Computed values

| Crystal | Space group | System | Method | Result | lab value |
|---|---|---|---|---|---|
| WTe2 | - | two-dimensional crystal, in-plane εxx = εyy = +0.75% | DFT-LDA | calculated band gap 1.0 eV | - |
| baddeleyite-type HfO2 | - | - | DFT (PBE) | calculated minimum direct energy gap 4.102 eV | smallest direct gap 5.61 eV (monoclinic, powder, 300 K, diffuse reflectance) |
| Pt2Ni2GeSi3 | Pm | (001) plane strained biaxially by +1.6% | DFT (PBEsol) | maximum first-shell bond length around nickel 2.900 Å; εzz (z normal to the (001) plane) -1.636 % | - |
| B4N3P | Cm | (001) plane strained biaxially by +1.5% | DFT (PBE) | mean atomic volume 8 Å^3/atom | - |
| Ag5NiSn2 | Pmm2 | - | DFT (PBEsol) | unit cell dimension a 4.617 Å; cell length b 5.774 Å; lattice parameter c 5.152 Å; volumetric mass density 10.10 g/cm^3; avg. NN distance rNN 2.801 Å; shortest Ag–neighbor distance in the first coordination shell 2.792 Å | - |
| Ru2PtNi | P3m1 | -0.5% biaxial strain in the (0001) plane | r2SCAN meta-GGA | mean atomic volume 13 Å^3/atom | - |
| Mg3Zn2O5 | R-3m | +1.12% shear strain between [1-100] and [11-20] | DFT (PBEsol) | calculated band gap 2.4 eV | - |
| S | P3121 | - | rSCAN | mean atomic volume 27 Å^3/atom | S (Fddd): volume 25.78 Å³/atom (diffraction) |